Simulation summary

Zr4C3 (C2/m)
functional: r2SCAN meta-GGA
second-order elastic constant C46: -7.0 GPa

Tl2CdSnCl6 (R-3)
functional: r2SCAN+rVV10
energy above the convex hull: 49 meV/atom
cohesive energy per atom: 3.00 eV per atom
ρ_calc: 4.89 g/cm3
formation energy per atom including spin-orbit coupling: -1.217 eV per atom

Co5Ga2As (Pbam)
functional: r2SCAN meta-GGA
As NQCC (absolute value): 78.3 MHz
highest nuclear quadrupole resonance frequency of arsenic: 40.5 MHz

C8H6Br4 (P21/c)
functional: r2SCAN+SOC
spin-orbit-induced spin splitting in the valence band: 0.00 meV
valence-band spin-splitting strength α_v: 0.00 eV Å
energy separation of the spin-split conduction bands: 0.00 meV
k-linear conduction-band spin-splitting coefficient: 0.00 eV Å

MgSbF6 (R-3)
functional: r2SCAN meta-GGA
energy above the convex hull: 132 meV/atom
cohesive energy per atom: 4.05 eV per atom
ρ_calc: 3.89 g/cm3
formation energy per atom including spin-orbit coupling: -2.853 eV per atom

TlAgMnBr6 (P312)
functional: r2SCAN+U+rVV10
N_6s(E_F) of Tl in states/(eV·Tl atom): 0.017
N_6p(E_F) of Tl in states/(eV·Tl atom): 0.003
N_4d(E_F) of Ag in states/(eV·Ag atom): 0.25
N_3d(E_F) of Mn in states/(eV·Mn atom): 0.009
N_4p(E_F) of Br in states/(eV·Br atom): 0.093

MgFe2O4 (P4122)
functional: r2SCAN+U
mean atomic volume: 10.5 Å³/atom
experiment: volume = 9.98 Å³/atom (diffraction)

CsRuH2Cl8 (C2/m)
functional: r2SCAN+rVV10
largest sphere-integrated spin magnetisation: 1.75 Bohr magnetons